Calculated properties

According to r2SCAN, hexagonal BaCuGe [P6<sub>3</sub>/mmc] has a cell volume per atom of 26.0 Å³ per atom.
According to r2SCAN, monoclinic Be<sub>2</sub>Si<sub>2</sub>N<sub>3</sub>Sb [C2] has a cell volume per atom of 13.8 Å³ per atom.
According to PET-OMAD-S (machine-learned potential), tetragonal Ag<sub>2</sub>GaBSe<sub>4</sub> [I-4] has a cell volume per atom of 21.4 Å³ per atom.
According to mBEEF, rhombohedral Lu<sub>2</sub>TeH<sub>4</sub> [R-3m] (remark: doubtful: the cell isn't fully relaxed) has a cell volume per atom of 12.6 Å³ per atom.
According to PET-OMat-S (machine-learned potential), orthorhombic B<sub>2</sub>NP [Pmn2<sub>1</sub>] (-2.25% strain applied along the [010] axis) has a cell volume per atom of 8.5 Å³ per atom.
At the TM level, tetragonal AgAlS<sub>2</sub> [P-4m2] shows a cell volume per atom of 20.8 Å³ per atom. Experiment gives AgAlS2 (P3m1) a volume of 18.14 Å³/atom (diffraction).
At the PET-MAD-S 1.6 (machine-learned potential) level, rhombohedral B<sub>2</sub>AsSb [R3m] (under biaxial strain of +2.4% in the (0001) plane) shows a cell volume per atom of 16.5 Å³ per atom.
According to PBEsol, tetragonal Mo<sub>4</sub>CoSi [I422] has a cell volume per atom of 13.9 Å³ per atom.